Simulation summary

Q: What does PBE give for GaAlP2 (space group R3m)?
A: The Debye characteristic temperature from elastic data is 473.7 K.

Task: estimate the PBEsol0 result for half-Heusler TaFeSb.
Answer: theoretical electronic band gap 2.27 eV
Experimentally, TaFeSb (F-43m) has a band gap of 0.53 eV (room-temperature FTIR reflectance).

Task: estimate the PBEsol result for NiPt₆Ga (space group P4/mmm).
Answer: theoretical electronic band gap 0.00 eV

Task: estimate the PBEsol result for ZrCo₆Ge₆ (space group P6/mmm) ((0001) in-plane biaxial strain of +1%).
Answer: mean density of states in a window of roughly ±0.4 eV centred on EF 0.794 states/eV per atom

Q: What does PBE give for HgZnSTe (space group R3m) (at 4 GPa)?
A: The lowest Γ-point phonon frequency excluding acoustic modes (imaginary reported as negative) is 27.62 cm-1.

Task: estimate the PBEsol0 result for PbSb₂Te₄ (space group R3̄m) ((0001) in-plane biaxial strain of +1.5%).
Answer: theoretical electronic band gap 0.93 eV

Q: What does PBEsol give for Co₃Ni₂Si₁₀ (space group C2/m) ((001) in-plane biaxial strain of -1.5%)?
A: The maximum distance from Co to its first-shell neighbors is 2.301 Å and the lattice strain perpendicular to the (001) planes is 1.469 %.

Task: estimate the LAK result for Sr₂TiNbO₆ (space group P4/mmm) ((100) in-plane biaxial strain of +1.6%).
Answer: mean density of states in a window of roughly ±0.2 eV centred on EF 0.233 states/eV per atom

Task: estimate the r²SCAN result for MoWSb₂ (space group P3̄m1) (with the lattice vectors of CrWSb₂).
Answer: density of states at the Fermi level 1.157 states/eV per atom, average vF 3.065 10⁵ m/s and maximum spin magnetic moment on a single atom 0.001 μB

Q: What does PET-MAD-S 1.6 (machine-learned potential) give for delta-MoN (space group P63mc) (-1% uniaxial strain along [1-100]) (remark: doubtful: the cells may differ in a second way, such as a distortion that only some of them made, so their differences needn't come from the stated change)?
A: The strain-induced change in total energy is -8.552 meV per atom and the uniaxial stress (+ tensile, − compressive) is -2.304 GPa.

Q: What does PBEsol give for MnFeNi₂ (space group P4/mmm) ((001) in-plane biaxial strain of -2%)?
A: The theoretical electronic band gap is 0.00 eV.

Task: estimate the PBE+D3(BJ) result for BiGaSeTe₂ (space group R3m) (remark: without LO-TO splitting).
Answer: highest phonon wavenumber at q = 0 (without LO–TO splitting) 173 cm-1